DFT results

DFT-PBE run on GeSi4C5 (space group P3m1, No. 156), -0.5% equibiaxial strain in (0001) finished: theoretical Eg = 1.36 eV
HSE03 run on NbSSe (space group P3m1, No. 156) finished: theoretical Eg = 0.00 eV
DFT-r2SCAN run on intermetallic W7Re (space group C2/m, No. 12) finished: theoretical Eg = 0.00 eV
HSE06@PBE run on KLaZr2O6 (potassium lanthanum zirconium oxide) (space group Pmm2, No. 25), pressurized to 2 GPa finished: theoretical Eg = 5.24 eV
PBE0@PBE run on GeSiC2 (space group R3m, No. 160), +0.5% equibiaxial strain in (11-20) finished: theoretical Eg = 2.84 eV
GW (G0W0@PBE) run on Ga2AlSb3 (gallium aluminum antimonide) (space group I-4m2, No. 119) finished: theoretical Eg = 1.05 eV
GW (G0W0@PBE) run on Ga2PAs (space group P-4m2), +0.5% biaxial strain in the (100) plane finished: theoretical Eg = 1.76 eV; vs experiment: unstrained GaP0.5As0.5 (alloy, F-43m): band gap = 2.05 eV
rev-vdW-DF2 run on WMoSe4 (tungsten molybdenum selenide) (space group P-6m2, No. 187) finished: theoretical Eg = 0.85 eV; vs experiment: Mo0.5W0.5Se2 (monolayer, P63/mmc): optical gap = 1.57 eV (monolayer, 300 K, photoluminescence)
GW (G0W0@PBE) run on Tl2Ga2SSe3 (space group P3m1), at 1.5 GPa (remark: doubtful: the gap is so narrow that the bands may be crossed or inverted) finished: theoretical Eg = 0.13 eV
DFT-PBE run on HfSiO4 (space group F-43m, No. 216), -1.6% equibiaxial strain in (001) finished: theoretical Eg = 4.75 eV; vs experiment: unstrained HfSiO4 (amorphous): band gap = 6.0 eV
HSE06@PBE run on SnZnO2 (space group P4mm), at 1 GPa finished: theoretical Eg = 1.58 eV
revPBE run on HfWTe2Se2, two-dimensional (2D) nanosheet finished: theoretical Eg = 0.00 eV
WC run on intermetallic MoRe6Co (space group P-6m2, No. 187), +2% equibiaxial strain in (11-20) finished: theoretical Eg = 0.00 eV
DFT-PBEsol run on intermetallic Co6Pd (space group P-3m1, No. 164), -0.75% equibiaxial strain in (0001) finished: theoretical Eg = 0.00 eV
HSE06@PBE run on ringwoodite (Mg2SiO4), uniaxial [110] strain of -2.4%, laterally clamped finished: theoretical Eg = 7.08 eV; vs experiment: unstrained Mg2SiO4 (forsterite, Pnma): band gap = 7.8 eV
DFT (LDA) run on CuPt-ordered InGaSb2 (space group R3m, No. 160), pressurized to 2 GPa finished: theoretical Eg = 0.00 eV; vs experiment: Ga0.5In0.5Sb (alloy, F-43m) at ambient pressure: band gap = 0.34 eV
HSE06@PBE run on SiO2 (space group Fddd, No. 70), uniaxial [001] strain of +3.6%, laterally clamped finished: theoretical Eg = 7.27 eV; vs experiment: unstrained SiO2 (phase not stated): band gap = 9.2 eV
DFT-PBE run on NbMoN2 (niobium molybdenum nitride) (space group P-3m1, No. 164), uniaxial [0001] strain of -3%, laterally clamped finished: theoretical Eg = 0.00 eV
PBE0@PBE run on InAl7N8 (indium aluminum nitride) (space group Cm, No. 8) finished: theoretical Eg = 4.57 eV
GW (G0W0@PBE) run on YInAl2N4 (yttrium indium aluminum nitride) (space group P2/m, No. 10) finished: theoretical Eg = 2.11 eV
DFT-PBEsol run on Tl4Ga4Se6TeS (space group Amm2, No. 38) finished: theoretical Eg = 0.51 eV
vdW-DF run on cubic SrTiO3 (space group Pm-3m, No. 221), ε_[001] = +2%, uniaxial finished: theoretical Eg = 1.73 eV; vs experiment: unstrained SrTiO3 (cubic perovskite, Pm-3m): band gap = 3.25 eV
DFT-PBE run on CaCdPb (space group P-62m) finished: theoretical Eg = 0.00 eV
MS2 run on TiSiN2O (space group P21, No. 4), +1.5% equibiaxial strain in (001) finished: theoretical Eg = 2.71 eV